Computed values

When ScF3 (Pm-3m) is measured, the bulk modulus is 61 GPa (290 K, neutron powder diffraction). When ScF₃ (scandium fluoride) [P6/mmm] is calculated with r2SCAN, the gap slope with pressure is 66.0 meV/GPa, the computed gap slope with log volume is -4.72 eV, the computed least direct gap slope with log volume is -5.31 eV and the hydrostatic bulk modulus is 71.5 GPa.
When PdMgSr [P4/nmm] is calculated with r2SCAN, the colour CIELAB (L*) is 83, the colour CIELAB (a*) is 4, the colour CIELAB (b*) is 12 and the colour CIELAB (C*) is 13.
When VAlNd₂O₆ [P2₁/c] is calculated with HSE06 (remark: 4f levels left out), the computed band gap is 2.94 eV.
When C₁₇H₁₆O₃S [P1̄] is calculated with HSE06, the computed least direct gap is 3.86 eV and the computed band gap with spin-orbit coupling is 3.86 eV.